DFT results

rhombohedral rubidium lithium gallium fluoride Rb2LiGaF6 (R-3m) / r2SCAN meta-GGA / calculated lowest direct bandgap: 7.47 eV
Al(CO3)F (P-62c) / HSE06 hybrid DFT / calculated lowest direct bandgap: 8.55 eV / calculated density: 2.34 g/cm3 / energy relative to competing phases: -4 meV atom⁻¹
Cs3ZnP2H (Cm) / HSE06 hybrid DFT / calculated lowest direct bandgap: 2.17 eV
β-HfNCl / HSE06 hybrid DFT / calculated lowest direct bandgap: 3.63 eV; vs experiment: smallest direct gap 4.0 eV (powder, optical spectroscopy)
PdAu2O4 (Immm) / HSE06 hybrid DFT / calculated lowest direct bandgap: 1.41 eV
cubic rubidium potassium oxide RbKO (F-43m) / HSE06 hybrid DFT / calculated lowest direct bandgap: 3.41 eV / calculated density: 3.25 g/cm3 / energy relative to competing phases: 11 meV atom⁻¹
CsNaBe2O3 (Amm2) / r²SCAN+rVV10 / calculated lowest direct bandgap: 2.25 eV
rhombohedral potassium zinc antimonide K4ZnSb2 (R-3m) / DFT (PBE) / calculated lowest direct bandgap: 0.92 eV